DFT results

compound & symmetry & case & method & result & lab value \\
\hline
spinel cadmium aluminum oxide & - & temperature: 600, carriers: holes, doping: 19 & r2SCAN's bands with HSE06's correction to the gap (with spin-orbit coupling) & computed band gap with spin-orbit coupling 4.50 eV & - \\
Pb3MgNb2O9 & Cmmm & gap: HSE06, wavelength: 589, thickness: 500 & HSE06, changed by as much as spin-orbit coupling changes PBE's & computed band gap with spin-orbit coupling 3.00 eV & Pb3MgNb2O9 (alloy, Pm-3m): band gap 3.41 eV (spectroscopic ellipsometry) \\
Na$_3$SbS$_3$ (trisodium thioantimonite) & P2$_1$3 & - & derived from HSE06 and from r2SCAN's bands fitted to HSE06's (with spin-orbit coupling) & computed band gap with spin-orbit coupling 3.17 eV & - \\
K$_2$RbP & Fm-3m & temperature: 600, carriers: holes, doping: 21 & r2SCAN meta-GGA & computed band gap with spin-orbit coupling 1.63 eV & - \\
ZnBe4S5 & C2 & - & derived from HSE06 and from r2SCAN's bands fitted to HSE06's (with spin-orbit coupling) & computed band gap with spin-orbit coupling 4.07 eV & - \\
zinc-blende beryllium telluride & - & temperature: 300, carriers: holes, doping: 19 & r2SCAN meta-GGA & computed band gap with spin-orbit coupling 2.09 eV & band gap 2.8 eV (indirect) \\
VCu$_2$LiO$_4$ & P-42m & temperature: 900, carriers: electrons, doping: 19 & r2SCAN's bands with HSE06's correction to the gap (with spin-orbit coupling) & computed band gap with spin-orbit coupling 2.10 eV & - \\
CuCsO$_2$ & Cmcm & - & derived from HSE06 and from r2SCAN's bands fitted to HSE06's (with spin-orbit coupling) & computed band gap with spin-orbit coupling 3.06 eV & - \\
defect chalcopyrite zinc gallium sulfide & I-4 & temperature: 300, bands: hse06, carriers: holes, doping: 19 & derived from HSE06 and from r2SCAN's bands fitted to HSE06's (with spin-orbit coupling) & computed band gap with spin-orbit coupling 3.47 eV & - \\
KNa2BN2 & I4/mmm & - & derived from HSE06 and from r2SCAN's bands fitted to HSE06's (with spin-orbit coupling) & computed band gap with spin-orbit coupling 3.05 eV & - \\
BiAuCs$_2$ & Cmcm & temperature: 600, carriers: electrons, doping: 19 & r2SCAN's bands with HSE06's correction to the gap (with spin-orbit coupling) & computed band gap with spin-orbit coupling 1.48 eV & - \\
Ti$_2$HfK$_6$O$_9$ & Amm2 & - & HSE06 hybrid DFT & computed band gap with spin-orbit coupling 5.31 eV & - \\
cubic zinc(II) sulfide & - & temperature: 300, bands: hse06, carriers: holes, doping: 19 & derived from HSE06 and from r2SCAN's bands fitted to HSE06's (with spin-orbit coupling) & computed band gap with spin-orbit coupling 3.35 eV & band gap 3.84 eV (β, zincblende) \\
Al$_2$GaAsSe$_3$ & Cm & gap: HSE06, wavelength: 589, thickness: 500 & HSE06 (with r2SCAN's spin-orbit coupling added) & computed band gap with spin-orbit coupling 1.73 eV; computed excess of the least direct gap over the band gap with spin-orbit coupling 0.20 eV & - \\
Sr8Bi4Ta3SbO24 & P-1 & - & HSE06 hybrid DFT & computed band gap with spin-orbit coupling 2.78 eV; density 7.32 g/cm³; energy above competing phases 34 meV/atom & - \\
Ba3Mg4Cd2As6 & P31m & temperature: 300, bands: hse06, carriers: electrons, doping: 19 & derived from HSE06 and from r2SCAN's bands fitted to HSE06's (with spin-orbit coupling) & computed band gap with spin-orbit coupling 1.50 eV & - \\
double perovskite LuBa$_2$SbO$_6$ & - & gap: HSE06, wavelength: 266, thickness: 500 & HSE06, changed by as much as spin-orbit coupling changes PBE's & computed band gap with spin-orbit coupling 5.41 eV & - \\
Na$_6$Nb$_3$SbO$_{28}$P$_6$ & P1 & - & HSE06 hybrid DFT & computed band gap with spin-orbit coupling 3.91 eV & - \\
AgLuSe$_2$ & P-3m1 & temperature: 300, carriers: holes, doping: 19 & derived from HSE06 and from r2SCAN's bands with HSE06's correction to the gap (with spin-orbit coupling) & computed band gap with spin-orbit coupling 1.84 eV & - \\
MgLi$_6$O$_4$ & P4$_2$/nmc & temperature: 300, bands: hse06, carriers: holes, doping: 19 & derived from HSE06 and from r2SCAN's bands fitted to HSE06's (with spin-orbit coupling) & computed band gap with spin-orbit coupling 6.31 eV & - \\
copper monobromide-IV & - & temperature: 300, bands: hse06, carriers: holes, doping: 19 & derived from HSE06+D3 and from r2SCAN's bands fitted to HSE06's (with spin-orbit coupling) & computed band gap with spin-orbit coupling 2.35 eV & CuBr (γ, F-43m): band gap 2.91 eV (298 K, direct) \\
Be$_2$CuBS$_4$ & Pmn2$_1$ & - & derived from HSE06 and from r2SCAN's bands fitted to HSE06's (with spin-orbit coupling) & computed band gap with spin-orbit coupling 3.69 eV & - \\
sulvanite-type copper tantalum selenide & - & temperature: 300, bands: hse06, carriers: electrons, doping: 19 & derived from HSE06 and from r2SCAN's bands fitted to HSE06's (with spin-orbit coupling) & computed band gap with spin-orbit coupling 2.49 eV & optical gap 2.35 eV (at an unstated temperature, by optical absorption) \\
ScBiBr$_6$ & R3 & temperature: 300, bands: hse06, carriers: holes, doping: 19 & derived from HSE06 and from r2SCAN's bands fitted to HSE06's (with spin-orbit coupling) & computed band gap with spin-orbit coupling 3.18 eV & - \\
Ga$_4$As$_3$SCl & Pmn2$_1$ & temperature: 300, bands: hse06, carriers: electrons, doping: 19 & derived from HSE06 and from r2SCAN's bands fitted to HSE06's (with spin-orbit coupling) & computed band gap with spin-orbit coupling 1.48 eV & - \\
Al2GeI2 & I-4m2 & temperature: 300, bands: hse06, carriers: holes, doping: 19 & derived from HSE06 and from r2SCAN's bands fitted to HSE06's (with spin-orbit coupling) & computed band gap with spin-orbit coupling 2.04 eV & - \\
PtRbCsC$_2$ & P3m1 & temperature: 300, carriers: holes, doping: 19 & r2SCAN's bands with HSE06's correction to the gap (with spin-orbit coupling) & computed band gap with spin-orbit coupling 1.71 eV & - \\
HfCaBr$_6$ & P-31m & - & r2SCAN's bands with HSE06's correction to the gap (with spin-orbit coupling) & computed band gap with spin-orbit coupling 3.71 eV & - \\
CsNbCl$_6$ (caesium hexachloroniobate(V)) & R-3 & temperature: 300, bands: hse06, carriers: holes, doping: 19 & derived from HSE06 and from r2SCAN's bands fitted to HSE06's (with spin-orbit coupling) & computed band gap with spin-orbit coupling 3.35 eV & - \\
MgAl2Se4 & R-3m & - & derived from HSE06+D3 and from r2SCAN's bands fitted to HSE06's (with spin-orbit coupling) & computed band gap with spin-orbit coupling 2.11 eV & - \\
Sb$_4$O$_5$ & Imm2 & gap: HSE06, wavelength: 589, thickness: 500 & HSE06 (with r2SCAN's spin-orbit coupling added) & computed band gap with spin-orbit coupling 3.01 eV; computed excess of the least direct gap over the band gap with spin-orbit coupling 0.09 eV & - \\
Cs2PoI6 & Fm-3m & gap: HSE06, wavelength: 589, thickness: 500 & HSE06, changed by as much as spin-orbit coupling changes PBE's & computed band gap with spin-orbit coupling 1.60 eV & - \\